First-principles data

3C-SiC [F-43m], +4.5% biaxial strain in the (110) plane / PET-OMat-S (machine-learned potential) / volume 11.3 Å³ per atom [observed: unstrained SiC (F-43m): volume 10.35 Å³/atom (diffraction)]
TlCl [No. 225] / MACE-MPA-0 (machine-learned potential) / volume 35.0 Å³ per atom [observed: TlCl (Pm-3m): volume 29.68 Å³/atom (diffraction)]